Computed values

The (112̄0) facet of ordered Ta₀.₅Nb₀.₅C [#187] (7.3 Å thin film) was studied in r2SCAN (remark: doubtful: it includes the strain energy of another functional's geometry), where its surface energy equals 2.48 J/m².

Within PBE+D3(BJ), Sn substituting for Bi in CuBiSCl2 [Cmcm] (16.7% Sn) is found to have a net spin moment of the cell of 0.997 μB and a largest spin moment on one atom of 0.122 μB.

The (112̄0) facet of 2H-AlP (7.7 Å thin film) was studied in HSE06@PBE, where its calculated smallest direct gap equals 2.627 eV. Measurements on bulk AlP (zincblende, F-43m) find a smallest direct gap of 3.58 eV (300 K).

A neutral selenium monovacancy (site 1 of 3) in a sheet of ordered Sb₂S₀.₅Se₂.₅ (relative to the pure elements, supercell of 20 atoms) was studied in PBE (remark: doubtful: it includes the strain energy of another functional's geometry), where its formation energy equals 1.59 eV.

Ag substituting for Li in LiGaSe2 [I-42d] (1 in 8) was studied in PBEsol+D3, where its calculated widest gap near the Fermi level equals 1.881 eV and its calculated gap between filled and empty levels equals 1.881 eV. In experiments on undoped LiGaSe2 (I-42d), the band gap is 3.3 eV (powder, diffuse reflectance).

Within PBE, Pd₅PtSi₃ [#38] is found to have a lattice constant a of 3.575 Å, a lattice constant b of 11.21 Å, a lattice constant c of 6.527 Å, a density of 10.31 g/cm³, a mean distance to the nearest neighbour of 2.470 Å and a shortest distance between two atoms of 2.406 Å.

Within PBEsol, Pb₃S₂Se₂Sn [#25] is found to have a formation energy of -0.51 eV per atom.

An isolated sheet of IIn₂Sb [#186] (3 ML) was studied in LDA (remark: doubtful), where its electron affinity equals 4.21 eV.

CGeSi₁₀ [#8] was studied in PBEsol, where its density of states within about 0.4 eV of the Fermi level equals 0.082 states/eV per atom and its energy of mixing from GeSi5 and CSi5 in the P-1 structure equals 14.11 meV/atom.

The (100) facet of ordered Cd₀.₅Hg₀.₅S [#29] (10.8 Å thin film) was studied in HSE06@PBE, where its ionization potential equals 6.41 eV.

Within rev-vdW-DF2, an isolated sheet of rhombohedral GeSe [#160] (5 ML) (remark: doubtful) is found to have a work function of 5.47 eV. Experiment gives GeSe (Pnma) a work function of 5.27 eV (photoemission).

The (001) facet of MgO₆Ta₂ [#136] (18.4 Å thin film) was studied in RPBE (remark: doubtful: it includes the strain energy of another functional's geometry), where its surface energy equals 1.67 J/m².